When BiZrY [I4/mmm, #139] is calculated with PBEsol, the atomic volume is 25.5 A^3/atom. We ran MS0 on Sn3C5 [P-43m, #215] and found that its atomic volume is 12.9 A^3/atom. We ran PBEsol on ordered SrSe0.25S0.5Te0.25 [Pmmm, #47] and found that its atomic volume is 29.9 A^3/atom. When AuRhSe2 [R-3m] is calculated with vdW-DF-C09, the atomic volume is 22.0 A^3/atom. We ran HISS on TlLiMg3O4 [Cm] and found that its atomic volume is 12.5 A^3/atom. When MnRh2Al3 [P4/mmm] (+3% biaxial strain in the (110) plane) is calculated with r2SCAN, the atomic volume is 13.9 A^3/atom. When CuAuZr2 [P4/mmm, #123] is calculated with PET-OMat-S (machine-learned potential) (remark: doubtful: it relaxed to a cell whose proportions differ from the given one's by over 8%), the atomic volume is 18.8 A^3/atom. When SnTi2N [R3m, #160] is calculated with r2SCAN, the atomic volume is 14.3 A^3/atom. We ran LDA on 1T-TiS2 (-1% uniaxial deformation along [11-20]) and found that its atomic volume is 17.2 A^3/atom. Experiment gives unstrained TiS2 (P-3m1) a volume of 18.96 Å³/atom (diffraction). When AuPS2 [Pm, #6] ((100)-plane biaxial strain: -1%) is calculated with rVV10, the atomic volume is 22.5 A^3/atom. When CuMoTi [P4/nmm, #129] is calculated with optPBE-vdW, the atomic volume is 14.9 A^3/atom. When Ga2InB2N5 [R3m, #160] (at 1.5 GPa) is calculated with SevenNet-0 (machine-learned potential), the atomic volume is 9.9 A^3/atom. When AgNi4 [Immm, #71] is calculated with r2SCAN, the atomic volume is 11.9 A^3/atom. We ran HSE06 on Zr3Si3N8 [R-3m, #166] and found that its atomic volume is 10.8 A^3/atom. When AgNa2Cl3 [Immm, #71] ((001)-plane biaxial strain: +1%) is calculated with r2SCAN, the atomic volume is 22.0 A^3/atom. When Hf6C [P-31m, #162] is calculated with HSE06, the atomic volume is 20.4 A^3/atom. When Cu3Sr [R-3m, #166] is calculated with PET-OMat-S (machine-learned potential), the atomic volume is 20.0 A^3/atom. When LaHTeSe [Pm] is calculated with LDA, the atomic volume is 25.4 A^3/atom. When Zn3AuSc3Si2 [P-62m, #189] is calculated with r2SCAN, the atomic volume is 16.9 A^3/atom. When Mn5Sc [F-43m, #216] is calculated with HSE06 (remark: not the ground state; doubtful), the atomic volume is 19.2 A^3/atom. We ran PET-OMAD-S (machine-learned potential) on ordered Ge0.125Si0.875 [P-4m2, #115] (-1.5% uniaxial deformation along [001]) and found that its atomic volume is 20.2 A^3/atom. We ran HSE06 on In3PtRh2Mg3 [P-62m, #189] and found that its atomic volume is 17.7 A^3/atom. When Sc3BiS2Te4 [R3m, #160] is calculated with r2SCAN+D3(BJ), the atomic volume is 28.2 A^3/atom. When Bi2ScAlO6 [R3] is calculated with LDA, the atomic volume is 11.9 A^3/atom. When SrCu4P2 [R-3m] is calculated with PBEsol, the atomic volume is 15.2 A^3/atom. When HfHgSe2 [P3m1] is calculated with PBEsol, the atomic volume is 27.1 A^3/atom. When Ta3Pt [Pm-3n] is calculated with HSE06, the atomic volume is 17.2 A^3/atom. When Ti2TaSiC4 [P3m1, #156] is calculated with r2SCAN+SOC, the atomic volume is 12.7 A^3/atom. We ran PBEsol on InAu3 [Pm-3m, #221] and found that its atomic volume is 17.9 A^3/atom. In experiments on InAu3 (Pmmn), the volume is 17.98 Å³/atom (diffraction). When GaRhWTi [Imm2, #44] is calculated with PBEsol, the atomic volume is 14.5 A^3/atom. We ran HSE06 on NaScOsH6 [F-43m] (at 8 GPa) and found that its atomic volume is 7.9 A^3/atom. When ordered ScHf0.5Zr0.5Ti2Sb2 [Amm2, #38] is calculated with rev-vdW-DF2, the atomic volume is 20.4 A^3/atom.